compound, space group, case, method, remark, result, experimental value
CaTe, F-43m, -, GW (G0W0@PBE), -, computed band gap 4.44 eV, CaTe (Fm-3m): optical gap 4.1 eV
TaMo, Cmmm, -, PBEsol, without LO-TO splitting, top optical phonon 230 cm-1, -
orthorhombic MgSnCd2O4, Pmm2, -, MACE-MPA-0 (machine-learned potential), -, shear modulus (Hill average) 14.08 GPa; Young's modulus (Hill average) 38.75 GPa, -
monoclinic Al3NiCa2O8, P2_1, -, PBE+U, -, "computed gap between filled and empty bands at the mesh's k-points, which can be wider than the band gap (0 if under 0.1 eV) 2.07 eV", -
rhombohedral antimony, -, -, PET-OMAD-S (machine-learned potential), -, volume 29.8 Å³/atom, "volume 29.99 Å³/atom (78 K, diffraction)"
rhombohedral ordered Mg0.2Zn0.8O, R3m, under biaxial strain of +1% in the (0001) plane, PBEsol+D3(BJ), -, computed band gap 0.89 eV, "Mg0.2Zn0.8O (wurtzite, P63mc): band gap 3.58 eV (film, 300 K, UV-Vis transmittance and reflectance)"
orthorhombic Zr3GeO8, Pmmm, -, PBE, -, lowest optical phonon at the zone centre (negative if imaginary) 66.96 cm⁻¹, -
cubic tantalum carbide, -, -, RPBE, -, bulk modulus 316 GPa, bulk modulus 330 GPa
tetragonal W4BSe, I-4m2, -, PBEsol, -, density of states within about 0.2 eV of the Fermi level 0.803 states/eV per atom, -
tetragonal AlCu2Co, P4mm, -, WC, -, net moment 0.05 μB/atom, -
TiCo2Pd, P4mm, -, PBE, -, density of states within about 0.2 eV of the Fermi level 1.153 states/eV per atom; mean Fermi velocity 2.090 10⁵ m/s; spin polarisation near the Fermi level -25.11 %; largest spin moment on one atom 1.845 μB, -
tetragonal Mo2Ni, I4/mmm, in the unit cell of TiMo2, r2SCAN, -, density of states within about 0.2 eV of the Fermi level 1.478 states/eV per atom, -
L12 Cu3Pt, -, -, PW91, -, density of states within about 0.2 eV of the Fermi level 0.446 states/eV per atom, -
monoclinic TaZrC2, P2/m, -, MACE-MPA-0 (machine-learned potential), -, volume 12.0 Å³/atom, -
GeSiO4, C2, -1.6% biaxial strain in the (001) plane, SevenNet-l3i5 (machine-learned potential), -, "energy relative to the unstrained cell 1.760 meV/atom; mean in-plane stress, positive in tension -1.097 GPa", -
trigonal Mo4TiZrN6, P-3m1, under biaxial strain of +2.25% in the (0001) plane, PET-OMAD-S (machine-learned potential), -, volume 10.4 Å³/atom, -
orthorhombic TiCoK2O4, Pmm2, -, PBEsol, doubtful, density of states within about 0.2 eV of the Fermi level 0.207 states/eV per atom; spin polarisation near the Fermi level -8.57 %; largest spin moment on one atom 0.276 μB, -
monoclinic Lu4O3Te3, Cm, -, r²SCAN+D3(BJ), doubtful: it includes the strain energy of another functional's geometry, energy of formation -2.73 eV/atom, -
TaP, I41md, -4.5% uniaxial strain along [100], PBEsol, -, lattice constant c 11.46 Å; density 11.52 g/cm³; mean distance to the nearest neighbour 2.498 Å; shortest distance from Ta to its first shell of neighbours 2.493 Å; longest distance from Ta to its first shell of neighbours 2.521 Å; mean transverse strain 1.565 %, "unstrained TaP (body-centered tetragonal, I41md): a = 3.318, c = 11.347 Å; unstrained TaP (tetragonal, I41md): density 11.15 g/cm³ (theoretical density)"
monoclinic ordered Ta0.75Nb0.25C, C2/m, [010] axis strained uniaxially by -0.8%, r2SCAN, -, lattice constant a 10.51 Å; lattice constant b 3.135 Å; lattice constant c 5.489 Å; density 12.76 g/cm³; mean distance to the nearest neighbour 2.226 Å; shortest distance from Ta to its first shell of neighbours 2.220 Å, -
trigonal Ba2SrF6, P-3m1, -, PBEsol, -, lattice constant a 4.257 Å; lattice constant c 10.41 Å; density 4.841 g/cm³; mean distance to the nearest neighbour 2.560 Å; shortest distance from F to its first shell of neighbours 2.464 Å; longest distance from F to its first shell of neighbours 3.082 Å, -
HfTa2Nb2C5, P1, P1 order, AM05, -, density of states within about 0.4 eV of the Fermi level 0.307 states/eV per atom, -
cubic Ta2LiCsO6, Fm-3m, -, PBEsol, -, energy of formation -2.55 eV/atom, -
rhombohedral InTlGeCl3I3, R3m, under biaxial strain of -3% in the (0001) plane, rev-vdW-DF2, -, strain normal to the (0001) plane 1.543 %, -